{"compound": "Ga₅SbSe₉", "system": "isolated sheet", "method": "PET-OMAD-S (machine-learned potential)", "ΔH_f [eV per atom]": -0.4}
{"compound": "orthorhombic Cu₅Pt", "space_group": "Pmmm, orthorhombic", "method": "PET-OMat-S (machine-learned potential)", "ΔH_f [eV per atom]": -0.1}
{"compound": "Ga8PAs6Sb", "space_group": "Pmm2", "method": "DFT-PBEsol", "ΔH_f [eV per atom]": -0.3}
{"compound": "Ti2Ni2Cu2Al9", "space_group": "P3m1", "method": "PET-OMat-S (machine-learned potential)", "ΔH_f [eV per atom]": -0.3}
{"compound": "TiTaC2", "space_group": "R-3m", "system": "+1% uniaxial strain along [0001]", "method": "DFT-PBEsol", "N(E) within ~0.2 eV of E_F [states/eV per atom]": 0.299, "mean Fermi velocity ⟨v_F⟩ [10⁵ m/s]": 6.759, "E(ε) − E(0) [meV atom⁻¹]": 1.484, "applied uniaxial stress (σ > 0 for tension) [GPa]": 4.648}
{"compound": "orthorhombic GaAgSeS", "space_group": "I2₁2₁2₁, orthorhombic", "system": "-1% (001) biaxial strain", "method": "GLLB-SC", "electron effective mass m* [mₑ]": 0.14}
{"compound": "cubic AlMn₃C", "space_group": "Pm3̄m, cubic", "system": "without spin polarization", "method": "DFT-PBEsol", "N(E) within ~0.4 eV of E_F [states/eV per atom]": 1.535, "total energy relative to the ferromagnetically initialized calculation [meV per Mn atom]": 123.3}
{"compound": "tetragonal TaLaO₄", "space_group": "P4̄m2, tetragonal", "method": "DFT-PBE", "remark": "without LO-TO splitting", "ω_max(Γ) [1/cm]": 634, "measured": "TaLaO4 (P21/c): highest zone-centre phonon = 832 cm⁻¹ (polycrystal, 97.5% dense, infrared reflectivity fit)"}
{"compound": "cubic Pt", "space_group": "Fm3̄m, cubic", "method": "DFT (r2SCAN)", "N(E) within ~0.2 eV of E_F [states/eV per atom]": 1.771, "mean Fermi velocity ⟨v_F⟩ [10⁵ m/s]": 4.296}
{"compound": "tetragonal KGe₂Br₅", "space_group": "I4/mcm, tetragonal", "method": "DFT-PBEsol", "remark": "doubtful: it includes the strain energy of another functional's geometry", "ΔH_f [eV per atom]": -1.0}
{"compound": "trigonal Pt₂PdCo₃", "space_group": "P3m1, trigonal", "method": "EAM (force field)", "C44 [GPa]": 60.98, "isotropic Poisson ratio (VRH)": 0.358, "polycrystalline longitudinal sound velocity [km s⁻¹]": 4.600, "transverse sound velocity v_t of the polycrystalline aggregate [km s⁻¹]": 2.163, "Debye temperature from elastic wave velocities [K]": 306.8}
{"compound": "Na3As-type Na₃Sb", "system": "+1.2% (112̄0) biaxial strain", "method": "HSE06@PBE", "calculated E_g [eV]": 1.0, "measured": "unstrained Na3Sb (α, P63/mmc): band gap = 1.1 eV"}
{"compound": "orthorhombic CrCu₂Sr₂O₅", "space_group": "Immm, orthorhombic", "method": "PBE+U", "net magnetic moment μ [μB per atom]": 0.0}
{"compound": "ordered Mo₀.₅W₀.₅S₂", "system": "isolated sheet", "method": "optB86b-vdW", "E_vac − E_CBM [eV]": 4.2}
{"compound": "HfWO4", "space_group": "Cmmm", "method": "DFT-PBE", "N(E) within ~0.2 eV of E_F [states/eV per atom]": 0.763}
{"compound": "GeSi2N4", "space_group": "P21/m", "system": "-1.5% biaxial strain in the (001) plane", "method": "DFT-PBEsol", "remark": "doubtful", "reciprocal of the direction-averaged inverse hole effective mass [mₑ]": 1.320, "E(ε) − E(0) [meV atom⁻¹]": 6.781}